Calculations on AuCu2Ag5 (space group P1) with r2SCAN yield a volume per atom of 16.0 A^3/atom.

With HSE12s+SOC, we obtain for Bi2Sc6SbTe3 (space group C2/m) (-4.5% biaxial strain in the (001) plane, other dimensions held) a density of states N(E) averaged over approximately EF ± 0.4 eV of 0.408 states/eV per atom.

With rev-vdW-DF2, we obtain for SnZrTe10 (space group Amm2) (at 4 GPa) (remark: doubtful: it relaxed to a cell whose proportions differ from the given one's by over 8%) a density of states N(E) averaged over approximately EF ± 0.4 eV of 0.475 states/eV per atom.

With PBEsol, we obtain for TaNb2Ru8Co (space group Cm) (-1% biaxial strain in the (001) plane) a density of states N(E) averaged over approximately EF ± 0.4 eV of 1.103 states/eV per atom, an E_strained − E_unstrained of 5.627 meV per atom and a direction-averaged in-plane stress σip (positive for tension) of -6.348 GPa.

Calculations on ZrTe5 (space group Cmcm) (-3% biaxial strain in the (001) plane) with MACE-MPA-0+D3(BJ) (machine-learned potential) yield an E_strained − E_unstrained of 11.16 meV per atom and a direction-averaged in-plane stress σip (positive for tension) of -1.884 GPa.

Calculations on Mg3Y2LuN3O3 (space group C2/m) (on the lattice of Mg3LuSc2N3O3) with r2SCAN+D3(BJ) yield a hole effective mass mh* harmonically averaged over directions of 0.289 mₑ.

In the lab, Sn (I41/amd) at ambient pressure shows a volume of 27.05 Å³/atom (diffraction). With vdW-DF2, we obtain for bcc Sn (space group Im-3m) (at 4.5 GPa) a volume per atom of 29.9 A^3/atom.

Calculations on Co5AlCu (space group I4mm) with MACE-MPA-0 (machine-learned potential) yield a volume per atom of 11.4 A^3/atom.

With PET-OMat-S (machine-learned potential), we obtain for InPd3Ag3Sb (space group Imm2) (+2.4% biaxial strain in the (010) plane) a volume per atom of 18.4 A^3/atom.

Calculations on Sn2CaBa3O9 (space group P-3m1) with PBEsol yield a volume per atom of 15.1 A^3/atom.

With PBEsol, we obtain for Hf6AlGa2N3 (space group C2/m) a volume per atom of 15.2 A^3/atom.

Calculations on Sn2U (space group Cmmm) with PBEsol yield a density of 10.95 g cm⁻³, a mean nearest-neighbour distance of 3.118 Å, a unit-cell parameter a of 4.374 Å, a length of lattice vector b of 14.31 Å, a unit-cell edge length c of 4.610 Å and an average nearest-neighbor distance at the 12-coordinate Sn site of 3.243 Å.

With GLLB-SC, we obtain for SiF4 (space group I-43m) a theoretical VBM–CBM gap of 13.99 eV.

With PBEsol, we obtain for Cu2MgSiS4 (space group I-42m) a c13 of 69.33 GPa, a c33 of 101.4 GPa, a c44 of 40.68 GPa, a Poisson's ratio (Hill) of 0.341, a speed of sound (longitudinal, polycrystalline) of 5.957 km/s and a polycrystalline shear wave velocity of 2.929 km/s.

With PBEsol+D3(BJ), we obtain for CsRbH2 (space group P4/mmm) a theoretical VBM–CBM gap of 2.47 eV.

Calculations on SnZrPb2O6 (space group Pm) with PBEsol yield a volume per atom of 14.1 A^3/atom.